Calculated properties

Compound	Symmetry	Case	Method	Remark	Result	observed
Y₂Si₂O₇	P2₁/m	-	HSE	-	calculated widest gap near the Fermi level 7.091 eV; calculated gap between filled and empty levels 7.091 eV	-
BaCoP₂O₇	P-1	substitutional Sn on the P site (Sn_P) (site 2 of 2), 1/8 substitution	HSEsol	-	calculated widest gap near the Fermi level 1.916 eV; calculated gap between filled and empty levels 1.916 eV; net spin moment of the cell 13 μB; largest spin moment on one atom 3.033 μB	-
In₄AlP₃Sb₂	I-4m2	-	r²SCAN	-	calculated widest gap near the Fermi level 0.621 eV; calculated gap between filled and empty levels 0.621 eV	-
rhombohedral perovskite KNbO₃	-	-	DD-PBE0	-	calculated widest gap near the Fermi level 4.044 eV; calculated gap between filled and empty levels 4.044 eV	-
delafossite LaCuO₂	-	substitutional vanadium on the Cu site, 1/8 substitution	GGA-PBEsol	-	calculated widest gap near the Fermi level 0.505 eV; calculated gap between filled and empty levels 0.505 eV	-
HMnNiO₃	Cmc2₁	substitutional Ag on the Mn site (Ag_Mn), 1/4 substitution	r²SCAN	doubtful	calculated widest gap near the Fermi level 0.549 eV	-
orthorhombic GeSe	-	substitutional Si on the Ge site (Si_Ge), 1/16 substitution	DD-RSH-CAM	-	calculated widest gap near the Fermi level 1.383 eV; calculated gap between filled and empty levels 1.383 eV	undoped GeSe (Pnma): band gap 1.0 eV (single crystal, optical absorption)
anorpiment (As₂S₃)	-	substitutional Br on the S site (Br_S) (site 5 of 6), 1/24 substitution	HSE06+D3(BJ)	-	calculated widest gap near the Fermi level 1.421 eV; calculated gap between filled and empty levels 1.421 eV; net spin moment of the cell 1 μB; largest spin moment on one atom 0.307 μB	undoped As2S3 (amorphous): optical gap 2.35 eV